DFT results

When Mn2Cu3Ge (space group P63/mmc) is calculated with OFR2 (remark: not the ground state), the net magnetic moment μ is 1.29 Bohr magnetons per atom.
When CrPb2 (space group P6222) is calculated with r²SCAN, the net magnetic moment μ is 1.46 Bohr magnetons per atom.
We ran HSE on ilmenite-type TiNiO3 (ordering with R-3 symmetry, 25% of pairs unlike) and found that its net magnetic moment μ is 0.40 Bohr magnetons per atom. When TiNiO3 (R-3) is measured, the saturation moment per atom is 0.446 μB (in a saturating field, 1.5 K, pulsed-field magnetisation).
We ran HISS on UCu2F6 (space group P321) and found that its net magnetic moment μ is 0.22 Bohr magnetons per atom.
We ran GGA-PBEsol on Au2Co7Y3 (space group R-3m) and found that its net magnetic moment μ is 0.63 Bohr magnetons per atom.
We ran LAK on MoRh3Co2 (space group P-6m2) and found that its net magnetic moment μ is 0.82 Bohr magnetons per atom.
When Ni2Co3 (space group P4/mmm) (+1.5% (110) biaxial strain) is calculated with HSE03, the net magnetic moment μ is 1.42 Bohr magnetons per atom. Measurements on unstrained Co0.6Ni0.4 (alloy, Fm-3m) find a saturation moment per atom of 1.33 μB.
We ran HSEsol on NbCoSe2 (space group P-4m2) (+3.6% biaxial strain in the (001) plane) and found that its net magnetic moment μ is 0.17 Bohr magnetons per atom.
We ran r²SCAN on PdPt2Fe3 (space group Imma) (↑↓↑↓ spin stacking of (110) planes) and found that its net magnetic moment μ is 0.00 Bohr magnetons per atom.
We ran rSCAN on Y2MnS4 (space group Fd-3m) (+3% uniaxial strain along [001]) and found that its net magnetic moment μ is 0.71 Bohr magnetons per atom.
We ran SCAN on Cu2MnCl4 (space group I-4) and found that its net magnetic moment μ is 0.71 Bohr magnetons per atom.
When Heusler FeCo2In (space group Fm-3m) is calculated with r²SCAN, the net magnetic moment μ is 1.37 Bohr magnetons per atom.
We ran TASK on Ni3PtCo2 (space group P3m1) and found that its net magnetic moment μ is 1.05 Bohr magnetons per atom.
When CoMn3 (space group P-4m2) is calculated with BEEF-vdW, the net magnetic moment μ is 0.00 Bohr magnetons per atom.
When Cu3MnTe4 (space group P-43m) is calculated with HSE, the net magnetic moment μ is 0.33 Bohr magnetons per atom.
We ran r²SCAN on Co2Nb (space group P6_3/mmc) (+0.8% (0001) biaxial strain) and found that its net magnetic moment μ is 1.02 Bohr magnetons per atom.